When orthorhombic MnNiF4 (#65) is calculated with mBJ (remark: not the ground state), the largest on-site spin moment is 4.720 μB.
When rokühnite (H4FeO2Cl2) is calculated with MS2, the largest on-site spin moment is 3.648 μB.
We ran GGA-PBEsol on the orthorhombic Li2VAlO4(100) surface (#59) (6.0-Å-thick slab) and found that its largest on-site spin moment is 1.382 μB.
When lacunar spinel Mo4GaSe8 is calculated with GGA-PBEsol, the largest on-site spin moment is 0.170 μB.
When cubic perovskite RbMnF3 is calculated with rSCAN, the largest on-site spin moment is 4.283 μB.
We ran GGA-PBE on NaFeO2 (C2/m) and found that its largest on-site spin moment is 3.802 μB. Measurements on NaFeO2 (β, Pna21) find an ordered moment of 4.2 μB (for Fe, 290 K).
We ran GGA-PBEsol on orthorhombic CrTaO4 (#65) (in-plane biaxial strain of -3%, (001)-oriented, i.e. {001} in the tetragonal setting) and found that its largest on-site spin moment is 2.969 μB.
When tetragonal MnO2 (#102) is calculated with GGA-PBE, the largest on-site spin moment is 2.211 μB. Experimentally, MnO2 (P42/mnm) has an ordered moment of 2.34 μB (for Mn).